DFT results

At the DFT-HSE06 level, Co₂PtNiAlSi in I2₁2₁2₁ shows a density of states within about 0.4 eV of the Fermi energy of 0.495 states/eV per atom and an excess enthalpy over a mechanical mixture of P-4m2 Co₂PtNiSi₂ and P-4m2 Co₂PtNiAl₂ of 135.6 meV per atom.

According to r2SCAN+rVV10, HfSnO₄ in I4₁/a has an atomic volume of 11.2 Å³/atom.

According to DFT-PBEsol, Lu2ScInN4 in P4/mmm has a lowest optical phonon frequency at Γ (imaginary shown as negative) of 109.1 cm^-1.

At the rVV10 level, FeC₂N₂S₂ in C2/m (+1.5% uniaxial strain along [100], other dimensions held) (remark: not the ground state) shows a density of states within about 0.2 eV of the Fermi energy of 0.399 states/eV per atom, a near-EF spin polarization of -95.08 %, a max. atomic spin moment ms of 3.247 μB, a strain energy of 1.336 meV per atom and a tension-positive uniaxial stress of 1.744 GPa. Experimentally, unstrained FeC2N2S2 (C2/m) has an ordered moment of 4.95 μB (for Fe, 10 K, neutron powder diffraction).

According to DFT-r2SCAN, BeCd3Te3S in Cm has a lowest optical phonon frequency at Γ (imaginary shown as negative) of 45.65 cm^-1, an ε∞ (isotropic average) of 7.111 and a mean long-wavelength refractive index of 2.667.

According to PET-OMat-S+D3(BJ) (machine-learned potential), Hf₂SnSSe₅ in Cm has a lowest optical phonon frequency at Γ (imaginary shown as negative) of 40.65 cm^-1.

At the DFT-r2SCAN level, cubic HfV₂O₇ in Pa-3 shows a static dielectric constant κ of 14.5.

According to DFT-r2SCAN, SnSiO4 in Cmmm (+2% biaxial strain in the (010) plane) has a unit cell dimension a of 6.379 Å, a unit-cell parameter b of 6.399 Å, a lattice parameter c of 3.009 Å, a mass per unit volume of 5.699 g/cm3, a mean nearest-neighbour distance of 1.865 Å and a min. Si–1NN distance of 1.790 Å.